First-principles data

M'-type O4TaTb
functional: PBE
V/N: 13 Å^3/atom

cubic Ir$_{16}$Zr$_{6}$Si$_{7}$ (Fm$\bar{3}$m)
functional: r2SCAN
V/N: 15 Å^3/atom

monoclinic ordered BiBr$_{0.5}$Cl$_{2.5}$ (Cm)
functional: PBE
V/N: 42 Å^3/atom

cubic InCoRh$_{2}$ (Fm$\bar{3}$m)
functional: r2SCAN
V/N: 15 Å^3/atom

orthorhombic LiTa$_{2}$O$_{6}$H (Pmn2$_{1}$)
functional: r2SCAN+rVV10
V/N: 10 Å^3/atom

reidite-type HfSiO$_{4}$
functional: r2SCAN
V/N: 10 Å^3/atom
experiment: HfSiO4 (I41/amd): volume 10.73 Å³/atom (diffraction)

tetragonal Ga$_{2}$ZnSe$_{4}$ (P$\bar{4}$2m)
functional: r2SCAN+rVV10
V/N: 24 Å^3/atom

tetragonal GaMn$_{2}$LiN (P4/mmm)
functional: r2SCAN
V/N: 12 Å^3/atom